Simulation summary

compound & space group & case & theory & remark & result & expt. \\
\hline
monoclinic GaAl$_{7}$P$_{8}$ & Pm & ε = +2% along [010], all other strain components zero & LAK & - & hole conductivity effective mass (directional harmonic mean) 0.477 mₑ & - \\
monoclinic In$_{4}$GaAlSb$_{6}$ & Pm & - & PET-OMat-S (machine-learned potential) & - & minimum optical phonon frequency ω$_{min}$ at the Γ point (imaginary modes negative) 22.92 cm^-1 & - \\
monoclinic PtNiO$_{4}$ & C2/m & biaxially strained by -1% in the (100) plane & PBE+D3(BJ) & - & length of lattice vector a 8.958 Å; length of lattice vector b 2.966 Å; lattice parameter c 5.114 Å; crystallographic density D$_{x}$ 7.934 g cm⁻³; nearest-neighbor distance averaged over all atoms 1.918 Å; shortest O–neighbor distance in the first coordination shell 1.885 Å & - \\
TiSi & Cmmm & - & AM05 & - & N(E) within ~0.2 eV of E$_{F}$ 0.531 states/eV per atom & - \\
monoclinic Ga$_{4}$PAs$_{3}$ & Pc & biaxially strained by +2% in the (010) plane & PW91 & - & cell volume per atom 24 A^3/atom & - \\
cubic TiCoBi & F$\bar{4}$3m & - & WC & - & minimum optical phonon frequency ω$_{min}$ at the Γ point (imaginary modes negative) 208.7 cm^-1 & - \\
CuPt-ordered InGaAs2 & R3m & +4.5% biaxial strain in the (0001) plane & DFT (PBEsol) & - & energy difference ΔE with respect to the unstrained lattice 36.50 meV per atom; average in-plane normal stress (+ tensile, − compressive) 4.832 GPa & - \\
tetragonal GdMn$_{2}$F$_{8}$ & I$\bar{4}$2m & - & PBE+U & - & cell volume per atom 13 A^3/atom & - \\
orthorhombic OsFe$_{3}$B$_{8}$ & Amm2 & - & DFT-LDA & - & cell volume per atom 8 A^3/atom & - \\
Ga4Br7 & R-3m & - & r2SCAN meta-GGA & - & electron band mass 0.59 mₑ & - \\
HfNbO4 & P-4m2 & - & SevenNet-0 (machine-learned potential) & - & formation energy -2.9 eV atom⁻¹ & - \\
rhombohedral Sc$_{3}$In$_{2}$N$_{5}$ & R$\bar{3}$m & uniaxial strain ∥ [0001]: +1% & vdW-DF-C09 & - & calculated minimum direct band gap 1.154 eV & - \\
tetragonal Ga$_{2}$PN & P$\bar{4}$m2 & - & PET-OMAD-S (machine-learned potential) & - & formation energy -0.3 eV atom⁻¹ & - \\
LuZnTlC2 & P-4m2 & - & r2SCAN meta-GGA & doubtful: it includes the strain energy of another functional's geometry & formation energy 0.7 eV atom⁻¹ & - \\
tetragonal NaLaHf$_{2}$O$_{6}$ & P4/mmm & - & PBE+U & doubtful & hole conductivity effective mass (directional harmonic mean) 1.661 mₑ & - \\
SnCdSe2 & - & sheet, +1.5% uniaxial strain along a shortest lattice vector & DFT (PBEsol) & doubtful & valence band maximum below the vacuum level 5.4 eV & - \\
rock-salt LaS & Fm-3m & at 1 GPa & r2SCAN+D4 & - & cell volume per atom 25 A^3/atom & LaS (Fm-3m) at ambient pressure: volume = 24.24 Å³/atom (diffraction) \\
orthorhombic cobalt monoboride (CoB) & Pnma & - & DFT (PBEsol) & - & cell volume per atom 8 A^3/atom & volume = 7.86 Å³/atom (diffraction) \\
orthorhombic SrAl$_{2}$TiO$_{6}$ & Imm2 & biaxially strained by -1% in the (010) plane & DFT (PBE) & - & maximum distance from Sr to its first-shell neighbors 2.476 Å; ε$_{zz}$ (z normal to the (010) plane) 1.111 % & - \\
orthorhombic BaPbSn$_{2}$O$_{6}$ & Amm2 & - & r2SCAN meta-GGA & - & hole conductivity effective mass (directional harmonic mean) 1.426 mₑ & - \\
tetragonal Zn$_{2}$SSe & P$\bar{4}$m2 & ε = -1.5% along [100], all other strain components zero & DFT (PBEsol) & - & minimum optical phonon frequency ω$_{min}$ at the Γ point (imaginary modes negative) 68.31 cm^-1 & - \\
orthorhombic Sr$_{2}$ScVO$_{5}$ & Ima2 & - & PBE+U & - & magnetization M 0.2 μB/atom & - \\
bismuth(III) chloride (BiCl$_{3}$) & - & 2D form, biaxial in-plane strain ε = +2.4% & DFT (PBEsol) & - & energy difference ΔE with respect to the unstrained lattice 2.788 meV per atom; mean in-plane 2D stress (positive = tensile) 0.424 N/m & - \\
PtZrTiS$_{6}$ & - & 2D form, biaxial in-plane strain ε = +1.5% & HSE06 hybrid DFT & - & EA 5.1 eV & - \\
InGa2Al2P5 & R3m & - & PET-MAD-S 1.6 (machine-learned potential) & - & stiffness matrix element C44 38.26 GPa; ν$_{H}$ 0.259; theoretical Vickers hardness (H$_{v}$, empirical model) 6.585 GPa; polycrystalline longitudinal sound velocity 6.111 km s⁻¹; v$_{t}$ (polycrystal) 3.485 km s⁻¹; θ$_{D}$ from the mean sound velocity 415.2 K & - \\
MnNi2Si & Fm-3m & - & DFT (PBEsol) & - & minimum optical phonon frequency ω$_{min}$ at the Γ point (imaginary modes negative) 142.1 cm^-1 & - \\
trigonal GaAlAs$_{2}$ & P3m1 & - & GW (G0W0 from PBE) & - & calculated minimum direct band gap 1.542 eV & - \\
rock-salt strontium monoxide & Fm$\bar{3}$m & - & WC & - & hole conductivity effective mass (directional harmonic mean) 0.803 mₑ & - \\
Li6CO & P-6m2 & - & DFT (PBE) & - & N(E) within ~0.2 eV of E$_{F}$ 0.112 states/eV per atom & - \\
hexagonal close-packed lutecium & - & - & r2SCAN meta-GGA & - & N(E) within ~0.2 eV of E$_{F}$ 1.662 states/eV per atom; ⟨v$_{F}$⟩ 3.009 10⁵ m/s & - \\
cubic Mg$_{3}$ZnTe$_{4}$ & Pm$\bar{3}$m & - & DFT (PBEsol) & - & formation energy -0.7 eV atom⁻¹ & - \\
trigonal W$_{2}$S$_{3}$Se & P$\bar{3}$m1 & - & SevenNet-0 (machine-learned potential) & doubtful: it includes the strain energy of another functional's geometry & energy relative to the P3m1 ordering 1.203 meV per atom & - \\